{"compound": "K5NaO2Po", "space_group": "P4/mmm", "method": "DFT-PBEsol", "electron band mass [mₑ]": 0.32}
{"compound": "ordered In₀.₆₂₅Ga₀.₃₇₅Sb", "space_group": "#119", "method": "PET-OMat-S (machine-learned potential)", "Voigt–Reuss–Hill shear modulus [GPa]": 19.68, "E_Hill [GPa]": 50.38, "largest normal-mode wavenumber at the simulation cell's Brillouin-zone center [cm⁻¹]": 185.6, "mixing energy relative to InSb and GaSb in the F4̄3m structure [meV atom⁻¹]": 14.20, "polycrystalline Poisson's ratio ν (Hill average)": 0.280, "empirically estimated Vickers hardness [GPa]": 2.972}
{"compound": "As1 Te2 Y3", "space_group": "#164", "system": "+1.5% biaxial strain in the (0001) plane, other dimensions held", "method": "DFT-HSE06", "calculated band gap [eV]": 0.00}
{"compound": "C3 Mo1 Nb1 Ta1", "space_group": "#164", "method": "DFT-PBEsol", "mean atomic volume [Å3/atom]": 10.7}
{"compound": "Ag1 Bi1 Mg1", "space_group": "#12", "method": "DFT-PBEsol", "remark": "without LO-TO splitting", "highest-frequency Γ mode without LO–TO splitting [cm⁻¹]": 241}
{"compound": "B4PAs2Sb", "space_group": "Pmm2", "method": "DFT-r2SCAN", "electron band mass [mₑ]": 0.29}
{"compound": "As1 B4 N2 P1", "space_group": "#156", "system": "at 12 GPa", "method": "TM", "DOS within ~0.2 eV of EF [states/eV per atom]": 0.092}
{"compound": "Ag3AuCu2Sn2", "space_group": "Amm2", "method": "DFT-PBEsol", "E_f [eV/atom]": 0.00}
{"compound": "Ag1 As1 Cu2 Te4", "space_group": "#121", "method": "rev-vdW-DF2", "DOS within ~0.2 eV of EF [states/eV per atom]": 0.413}
{"compound": "Al1 As1 Ga1 Sb1", "space_group": "#9", "method": "TASK", "mh* (harmonic average over directions) [mₑ]": 0.215}
{"compound": "Ca1 O3 Se1 W1", "space_group": "#1", "method": "M08-HX", "calculated band gap [eV]": 4.79}
{"compound": "Ti3InN", "space_group": "Pm-3m", "system": "+1.5% uniaxial strain along [001]", "method": "DFT-PBEsol", "lowest zone-centre optic mode frequency (negative when imaginary) [cm⁻¹]": 168.7}
{"compound": "Al2 Ga1 Sb3", "space_group": "#71", "method": "DFT-r2SCAN", "lowest zone-centre optic mode frequency (negative when imaginary) [cm⁻¹]": 41.19}
{"compound": "Al2 N7 Sc3 Y2", "space_group": "#166", "method": "DFT-r2SCAN", "lowest zone-centre optic mode frequency (negative when imaginary) [cm⁻¹]": 75.51}
{"compound": "1T-PtSe2", "space_group": "P-3m1", "system": "+1% uniaxial strain along [11-20]", "method": "MS1", "DOS within ~0.2 eV of EF [states/eV per atom]": 0.145}
{"compound": "Au1 Ca1 Zn3", "space_group": "#107", "method": "optB86b-vdW", "DOS within ~0.2 eV of EF [states/eV per atom]": 0.460}
{"compound": "YNiAuZn", "space_group": "R3m", "system": "+2.25% biaxial strain in the (0001) plane", "method": "DFT-PBEsol", "DOS within ~0.2 eV of EF [states/eV per atom]": 0.570, "average Fermi velocity [10⁵ m/s]": 5.326, "E_strained − E_unstrained [meV atom⁻¹]": 9.067, "mean biaxial stress (tension positive) [GPa]": 3.487}
{"compound": "rutile SnO2", "space_group": "P42/mnm", "system": "+1.5% biaxial strain in the (100) plane", "method": "vdW-DF-C09", "mean atomic volume [Å3/atom]": 12.7, "expt.": "unstrained SnO2 (P42/mnm): volume 11.91 Å³/atom (diffraction)"}
{"compound": "Cd2 Ge1 Se4", "space_group": "#82", "method": "DFT (LDA)", "E_f [eV/atom]": -0.41}
{"compound": "Au1 Ca2 Zn3", "space_group": "#166", "method": "DFT-PBEsol", "electron-phonon resistivity at 300 K [micro-ohm cm]": 14.1}
{"compound": "Hf1 Pd1 Rh2", "space_group": "#123", "method": "PET-OMAD-S (machine-learned potential)", "lowest zone-centre optic mode frequency (negative when imaginary) [cm⁻¹]": 129.1}
{"compound": "Al1 Cr6 Ge1", "space_group": "#200", "method": "MACE-MPA-0 (machine-learned potential)", "bulk modulus [GPa]": 201}
{"compound": "Cd1 S1 Se2 Te1 Zn3", "space_group": "#38", "method": "DFT-HSE06", "average bond length from Te to its 4 closest atoms [angstrom]": 2.658}
{"compound": "Cu3 Nb1", "space_group": "#139", "method": "PET-OMAD-S (machine-learned potential)", "Voigt–Reuss–Hill shear modulus [GPa]": 41.30, "E_Hill [GPa]": 114.4, "second-order elastic constant C11 [GPa]": 255.3, "second-order elastic constant C12 [GPa]": 83.29, "second-order elastic constant C13 [GPa]": 157.0, "second-order elastic constant C33 [GPa]": 183.0}